Simulation summary

PBE predicts that a sheet of NbWS2Te2 has a calculated band-gap energy of 0.0 eV.

GLLB-SC predicts that rhombohedral GaAl3O6(11-20) (R-3) (film thickness 4.8 Å) has a calculated band-gap energy of 6.1 eV. Experiment gives GaAl3O6 (alloy, R-3c) a band gap of 7.88 eV (film, XPS energy-loss onset).